Calculated properties

Calculations on rhombohedral Hf1 O6 Pb2 Ti1 in R3m with HSEsol yield a calculated E_g (direct) of 4.177 eV.
With DFT-PBEsol, we obtain for trigonal Be2 Cd1 Hg1 S4 in P3m1 (-0.75% [0001] uniaxial strain) a calculated E_gap of 0.96 eV.
Calculations on orthorhombic germanium selenide with B3PW91 yield a calculated E_gap of 1.59 eV. As measured, it has a band gap of 1.16 eV (orthorhombic).
Calculations on TiSiC2 in P63mc with PET-OMat-S (machine-learned potential) yield a G_H of 79.85 GPa, a Hill-averaged Young's modulus of 208.7 GPa, an elastic stiffness constant C11 of 328.6 GPa, an elastic stiffness constant C12 of 106.3 GPa, an elastic stiffness constant C13 of 121.6 GPa and an elastic stiffness constant C33 of 267.4 GPa.
With revPBE+D3(BJ), we obtain for monoclinic Al1 Ga2 N3 in Cm (remark: doubtful: it includes the strain energy of another functional's geometry) a ΔE vs. Cc order of 3.539 meV atom⁻¹.
With SevenNet-0 (machine-learned potential), we obtain for HfZrGe2O8 in I-4 (-2.25% biaxial strain in the (001) plane, other dimensions held) a total energy per atom referenced to zero strain of 18.98 meV atom⁻¹ and an average in-plane stress (σ_xx + σ_yy)/2 (tensile > 0) of -13.32 GPa.
With DFT-PBEsol, we obtain for monoclinic ordered Sn₀.₅Si₀.₅O₂ in C2 a formation energy per atom of -2.10 eV atom⁻¹.
Calculations on orthorhombic Cd1 Hg1 Se3 Zn1 in Imm2 (-1.5% [100] uniaxial strain) with DFT-PBE yield a total energy per atom referenced to zero strain of 1.083 meV atom⁻¹ and a uniaxial stress (+ tensile, − compressive) of -0.695 GPa.
Calculations on β-HgS in F-43m with r2SCAN+SOC yield a volume per atom of 26.0 Å^3/atom. Experimentally, HgS (F-43m) has a volume of 25.05 Å³/atom (diffraction).
With DFT-PBE, we obtain for CsCl-type RuSi in Pm-3m (+2.4% shear strain between [001] and [110]) a total energy per atom referenced to zero strain of 1.240 meV atom⁻¹ and a shear stress σ_s of 1.483 GPa.
Calculations on trigonal ordered Ge₀.₈₇₅Sn₀.₁₂₅ in P3m1 ((0001)-plane biaxial strain: +3%) with GFN1-xTB (tight binding) yield a softest optical mode frequency at q = 0 (negative if unstable) of 34.24 cm⁻¹.
Calculations on sinoite (disilicon dinitride oxide) ((100)-plane biaxial strain: +3%) with HSE06@PBE yield a calculated E_g (direct) of 6.158 eV.
With HSE03, we obtain for rhombohedral Ga3 P5 Sb2 in R3m a calculated E_gap of 0.36 eV.
With GFN1-xTB (tight binding), we obtain for trigonal ordered WS₁.₇₅Se₀.₂₅ in P3m1 ((0001)-plane biaxial strain: -0.5%) a directionally averaged hole effective mass (harmonic mean) of 0.784 mₑ, a total energy per atom referenced to zero strain of 0.634 meV atom⁻¹ and an average in-plane stress (σ_xx + σ_yy)/2 (tensile > 0) of -1.179 GPa.
With DFT-PBEsol, we obtain for monoclinic Ce3 O8 Zr1 in C2/m ((100)-plane biaxial strain: +1.5%) a volume per atom of 12.7 Å^3/atom.
With WC, we obtain for YPt2 in Fd-3m a near-Fermi-level density of states (DOS, window half-width ≈ 0.2 eV) of 0.584 states/eV per atom.
With PW91, we obtain for β-silicon carbide (-0.75% [110] uniaxial strain) a directionally averaged hole effective mass (harmonic mean) of 0.502 mₑ. Experiment gives unstrained SiC (3C, F-43m) a hole mass of 0.45 m_e.
With SevenNet-0 (machine-learned potential), we obtain for orthorhombic Ag3 Li3 Sn2 in Pmm2 ((001)-plane biaxial strain: -1.5%) a total energy per atom referenced to zero strain of 1.467 meV atom⁻¹ and an average in-plane stress (σ_xx + σ_yy)/2 (tensile > 0) of -0.862 GPa.
With PBE+D3, we obtain for orthorhombic Ag2 In1 in Pmm2 ((100)-plane biaxial strain: +2.4%, cell clamped out of plane) (remark: doubtful) a total energy per atom referenced to zero strain of 11.06 meV atom⁻¹.
With DFT-PBE, we obtain for a sheet of Sn2Pt2S4Te3Se (remark: doubtful) an ionization potential (IP) of 4.65 eV.
With GFN1-xTB (tight binding), we obtain for orthorhombic B4 N3 P1 in Pmm2 a transverse sound velocity v_t of the polycrystalline aggregate of 8.710 km/s and a Debye temperature (elastic) of 1470 K.
Calculations on orthorhombic F2 I1 N1 Ti2 in Pmmm with r2SCAN+rVV10 yield a near-Fermi-level density of states (DOS, window half-width ≈ 0.2 eV) of 0.347 states/eV per atom.
Calculations on orthorhombic Ga2 Mo1 Sc1 in Pmm2 ((001)-plane biaxial strain: +2%, cell clamped out of plane) with SCAN yield a near-Fermi-level density of states (DOS, window half-width ≈ 0.2 eV) of 0.611 states/eV per atom, a Fermi-surface average of v_F of 3.316 10⁵ m/s, a total energy per atom referenced to zero strain of 11.89 meV atom⁻¹ and an average in-plane stress (σ_xx + σ_yy)/2 (tensile > 0) of 5.313 GPa.
Calculations on hexagonal Ga1 In1 S3 in P6₃/mmc with DFT-PBEsol (remark: doubtful: it includes the strain energy of another functional's geometry) yield a formation energy per atom of -0.52 eV atom⁻¹.